We ran r2SCAN+rVV10 on Y6MoO12 [R-3] and found that its volumetric mass density is 5.37 g/cm³, its energy above the lowest-energy combination of other phases is -6 meV per atom and its atomization energy per atom is 7.08 eV per atom. We ran r2SCAN+rVV10 on TlCaPO$_{4}$·6H$_{2}$O [Pmn2$_{1}$, #31] and found that its E$_{form}$ is -1.50 eV per atom. When MgNi4O8 [R-3m] (temperature: 300, mass of: Mg, mass: 58.7) is calculated with Boltzmann equation in the hybrid HSE06, with Mg's mass set to 58.7 (remark: without scattering by spins, k-mesh untested), the HSE06 Boltzmann-transport mean phonon thermal conductivity at room temperature with mass substitution on one element is 23.05 W m-1 K-1, the maximum directional κ$_{lat}$ at room temperature from the phonon BTE with HSE06 force constants and an artificial mass for one element is 30.55 W m-1 K-1, the lattice thermal conductivity along the least conductive direction at room temperature (BTE, HSE06, atomic mass of one element changed) is 8.04 W m-1 K-1, the ratio of maximum to minimum directional lattice thermal conductivity at room temperature from the Boltzmann transport equation with HSE06 and a modified atomic mass for one element is 3.80, the average isotopically pure lattice thermal conductivity at room temperature (BTE, HSE06, atomic mass of one element changed) is 24.04 W m-1 K-1 and the a-axis phonon thermal conductivity κ$_{ph}$ at room temperature from HSE06 Boltzmann transport with one element's mass artificially changed is 30.55 W m-1 K-1. When Ba2 Ir1 O3 [Immm, #71] (compare: elements) is calculated with DFT (LDA), the volume in the local-density approximation is 16.46 Å³/atom, the formation energy in the local density approximation is -2.235 eV per atom and the largest magnetic moment on any atom from DFT-LDA is 0.00 μB. When the Os1 Te2 Th3 (001) surface [Pnma, #62] is calculated with DFT (r2SCAN), the surface energy γ is 0.69 J/m2. We ran Eliashberg theory (on r2SCAN's linear response, with PBEsol's spin-orbit correction) on Au3 Rh3 Sc2 [P4mm, #99] (spin-orbit: if heavy) and found that its intrinsic coherence length ξ$_{0}$ (r²SCAN, SOC-corrected where applicable) is 1426 nm and its λ⟨ω²⟩ is 116 meV². When B4 V3 [Immm, #71] is calculated with DFT (r2SCAN), the minimum eigenvalue of the electron-phonon resistivity tensor ρ$_{e}$-ph at room temperature is 8.73 μΩ cm. We ran r2SCAN+rVV10 on the Cl1 Cs2 N2 (10$\bar{1}$) surface [C2/m, #12] and found that its surface energy γ is 0.19 J/m2. When the Be1 Cd4 S5 (210) surface [I$\bar{4}$, #82] is calculated with DFT (r2SCAN), the E$_{vac}$ − E$_{VBM}$ is 6.34 eV. We ran DFT (r2SCAN) on Cl3 Li1 Sn1 [R3c, #161] and found that its E$_{form}$ is -1.51 eV per atom. When Al1 Mn3 V2 [Cmmm, #65] is calculated with DFT (r2SCAN), the B$_{0}$ is 102 GPa. When MnSc4S7 [Cm] is calculated with time-dependent LDA, the TDDFT principal electron energy-loss peak position is 20.4 eV. We ran DFT (r2SCAN) on the (10-10) surface of YPd2In [P63/mmc] and found that its work function Φ is 3.86 eV. We ran r2SCAN+D4 on Cd3 H4 O5 [P$\bar{3}$m1, #164] and found that its E$_{form}$ is -1.18 eV per atom. We ran DD-r2SCANH with spin-orbit coupling on hexagonal YGaO$_{3}$ [P6$_{3}$cm, #185] and found that its DD-r2SCANH minimum direct gap minus fundamental gap is 0.03 eV. We ran r2SCAN+rVV10 on Ga1 Mg2 N4 P1 [Pmn2$_{1}$, #31] and found that its E$_{form}$ is -1.02 eV per atom. We ran DFT (r2SCAN) on Nb5 Si3 [I4/mcm, #140] and found that its average volume per atom is 16.1 Å³/atom. Experiment gives Nb5 Si3 (I4/mcm) a volume of 15.91 Å³/atom (diffraction). We ran Boltzmann equation in the hybrid HSE06+D3 on Ge1 In1 Se1 [R$\bar{3}$m, #166] (temperature: 300, grain: 20) and found that its average κ$_{L}$ at room temperature (HSE06, BTE) is 12.04 W m-1 K-1, its κ$_{L}$ along the lowest-κ direction at room temperature (HSE06, BTE) is 2.76 W m-1 K-1, its ratio of maximum to minimum directional lattice thermal conductivity at room temperature from the Boltzmann transport equation with HSE06 is 6.05, its HSE06-BTE average phonon linewidth normalized by frequency at room temperature is 0.55 %, its off-diagonal share of the lattice thermal conductivity at room temperature in an HSE06 BTE calculation is 0.34 % and its HSE06 mean phonon thermal conductivity κ$_{ph}$ from the Boltzmann transport equation at room temperature and 20 nm grain size is 2.855 W m-1 K-1. When Hf2 Te1 [C2/m, #12] is calculated with DFT-PBEsol, the volumetric mass density is 11.58 g/cm³, the energy above the lowest-energy combination of other phases is -6 meV per atom and the DOS(E$_{F}$) is 0.74 per eV per atom. We ran r2SCAN+rVV10 on scheelite-type LaAsO$_{4}$ and found that its maximum acousto-optic figure of merit M$_{2}$ for longitudinal waves is 0.42 10⁻¹⁵ s³/kg, its largest Brillouin scattering figure of merit n⁷p²/ρv is 16.3 10⁻⁹ m² s/kg, its dn_avg/dP is 1.10 10⁻³ per GPa and its maximum stress-optic constant C is 8.40 per TPa. When Sc3Zr2Sb3 [P63/mcm] is calculated with DFT (r2SCAN), the average volume per atom is 22.9 Å³/atom. When Li1 Mo1 O4 Rb1 [Cc, #9] is calculated with hybrid DFT (HSE06), the calculated E$_{g}$ (direct) is 6.17 eV. We ran DFT (r2SCAN) on Co1 Fe4 V1 [P4/mmm, #123] and found that its average volume per atom is 11.8 Å³/atom. We ran DFT (r2SCAN) on the Ba2 Cu1 O4 Sc1 (101) surface [P4/mmm, #123] and found that its E$_{vac}$ − E$_{VBM}$ is 3.12 eV. We ran DFT (r2SCAN) on Cu5 Ge1 [P$\bar{6}$2m, #189] and found that its E$_{form}$ is 0.01 eV per atom. When Cr1 O3 Y1 [Pnma, #62] is calculated with r2SCAN+U (remark: without scattering by spins), the a-axis lattice thermal conductivity κ$_{lat}$ at room temperature (r2SCAN+U, phonon BTE) is 9.59 W m-1 K-1, the lattice thermal conductivity along the b axis at room temperature (BTE, r2SCAN+U) is 9.55 W m-1 K-1, the c-axis lattice thermal conductivity at room temperature from the Boltzmann transport equation with r2SCAN+U is 9.68 W m-1 K-1, the largest principal value of the r2SCAN+U BTE lattice thermal conductivity tensor at room temperature is 9.68 W m-1 K-1 and the r2SCAN+U BTE mean phonon thermal conductivity at room temperature neglecting phonon-isotope scattering is 9.64 W m-1 K-1. We ran a learned potential, quasi-harmonic to first order, on a structure that the potential relaxed and DFT didn't on Al3 Hf4 [P6/mmm, #191] and found that its orientationally averaged coefficient of linear thermal expansion α at room temperature from a machine-learned interatomic potential is 8.3 ppm/K, its mean linear thermal expansion coefficient from 300 to 1000 K predicted by a machine-learning potential is 8.7 ppm/K, its mean Grüneisen constant at room temperature using a machine-learned force field is 1.49, its thermal pressure coefficient at room temperature from a machine-learning potential is 3.00 MPa/K, its lattice thermal expansion coefficient (1/a)(da/dT) at room temperature with an ML potential is 7.3 ppm/K and its linear thermal expansivity parallel to b at room temperature (machine-learned force field) is 7.3 ppm/K. When Ba1 Pb1 [Cmcm, #63] is calculated with DFT (r2SCAN), the total magnetic moment per atom is 0.00 μ_B/atom. When Al3 Ga1 N4 [Pm, #6] is calculated with the Bethe-Salpeter equation (on r2SCAN's bands), the E$_{b}$^BSE (lowest singlet exciton) is 0.177 eV, the energy separation from S$_{1}$ to the first bright excitonic state is 0.000 meV, the energy of the first non-dark singlet exciton relative to the lowest singlet is 0.000 meV, the total oscillator strength f$_{tot}$ of the first bright exciton is 0.47 per nm³ and the oscillator strength of the first bright exciton along its strongest polarization direction is 1.4 per nm³. When Al1 Cr3 Mg2 S8 [R$\bar{3}$m, #166] is calculated with Boltzmann equation in r2SCAN (remark: without scattering by spins), the κ$_{L}$,max/κ$_{L}$,min at room temperature (r2SCAN, BTE) is 1.11, the 300 K lattice thermal conductivity (LTC) in the lowest-κ direction from r2SCAN Boltzmann transport calculations is 16.89 W m-1 K-1 and the r2SCAN direction-averaged lattice thermal conductivity κ$_{L}$ at room temperature is 18.1 W m-1 K-1. When Nb1 Te4 [P4/mcc, #124] is calculated with r2SCAN+rVV10, the smallest eigenvalue of the plasma frequency tensor is 1.93 eV, the ratio of the second-largest to the largest principal plasma energy is 0.63, the solar absorptance of a flat surface is 56 %, the daylight transmittance at a film thickness of 200 nm is 0.00 %, the −ε′/ε″ (555 nm) is 0.00 and the optical reflectivity at a wavelength of 555 nm is 43 %. When N2 Ti3 [R$\bar{3}$c, #167] is calculated with DFT (r2SCAN), the volumetric mass density is 5.12 g/cm³, the energy above the lowest-energy combination of other phases is 55 meV per atom, the atomization energy per atom is 6.35 eV per atom and the DOS(E$_{F}$) is 0.39 per eV per atom.